| compound | space group | experiment | method | calculated smallest direct gap [eV] |
|---|---|---|---|---|
| Rb2PbCl6 | Fm-3m | - | GW (G0W0 from PBE) | 2.870 |
| AlH$_3$ | R$\bar{3}$c, #167 | optical gap = 3.72 eV (powder, UV-vis diffuse reflectance absorption edge) | LDA (VWN) | 2.312 |